BaSrHf2O6 (barium strontium hafnium oxide) in Fm-3m, #225, (001)-plane biaxial strain: +3% by PET-OMAD-S (machine-learned potential) => volume 15 Å³/atom
stishovite (SiO2) in P42/mnm, #136, P = 1.5 GPa by BKS (force field) => volume 8 Å³/atom; vs measured: SiO2 (P42/mnm) at ambient pressure: volume 7.77 Å³/atom (diffraction)
InAlP2 (indium aluminum phosphide) in P-4m2, #115, uniaxially strained by -0.5% along [001] by r²SCAN+rVV10 => volume 23 Å³/atom
Ga2AlAs3 (gallium aluminum arsenide) in P3m1, #156 by GFN1-xTB (tight binding) => volume 23 Å³/atom
Sn2SSe in R-3m by CHGNet 0.3.0 (machine-learned potential) => volume 26 Å³/atom
AlW in P3m1 by PBEsol => volume 16 Å³/atom
In2AlP3 (indium aluminum phosphide) in P3m1, #156 by PBEsol => volume 24 Å³/atom
HfWSe5 (hafnium tungsten selenide) in I4mm, #107 by PET-MAD-S 1.6 (machine-learned potential) => volume 40 Å³/atom
Re-Mn-Pt compound ReMn5Pt2 in P4/mmm, #123 by PBE => volume 13 Å³/atom
Sn4SSeTe2 in P2/m, -3% biaxial strain in the (001) plane by rev-vdW-DF2 => volume 29 Å³/atom
Ga3AlN4 (gallium aluminum nitride) in P-43m, #215 by PBEsol => volume 11 Å³/atom
ScBN2 in P3m1, #156 by PBE => volume 10 Å³/atom
Li5MoNAs2 in P4/mmm, #123 by r2SCAN => volume 14 Å³/atom
CsAu in Pm-3m by LAK => volume 42 Å³/atom; vs measured: volume 38.60 Å³/atom (293 K, diffraction)
NbWO5 (niobium tungsten oxide) in Pmmm, #47 by WC => volume 14 Å³/atom
Co-Ni compound CoNi in Pm-3m, #221 by MACE-MPA-0 (machine-learned potential) => volume 11 Å³/atom
Zr2Sn3O10 (zirconium tin oxide) in Cmmm, #65 by PBE => volume 13 Å³/atom
tetragonal ZrO2, uniaxially strained by -3% along [001] by PET-OMat-S (machine-learned potential) => volume 11 Å³/atom; vs measured: unstrained ZrO2 (P42/nmc): volume 11.16 Å³/atom (diffraction)
Sn3GeO4 in C2/m, at 1.5 GPa by rev-vdW-DF2 => volume 17 Å³/atom
Pb2TiZrO6 in P4/mmm by WC => volume 13 Å³/atom
Mg2GeSnN4 in Pc, #7, (001)-plane biaxial strain: +1% by PBE => volume 13 Å³/atom
InGaNAs in R3m, #160 by MACE-MPA-0 (machine-learned potential) => volume 19 Å³/atom
CuC5N3H4S in P21, #4, P = 2 GPa by PBE+D3 => volume 11 Å³/atom; vs measured: CuC5N3H4S (P21) at ambient pressure: volume 12.08 Å³/atom (293 K, diffraction)
Ti-Mo-Fe compound Ti2MoFe in P2/m, #10, uniaxially strained by +1% along [001] by EAM (force field) => volume 15 Å³/atom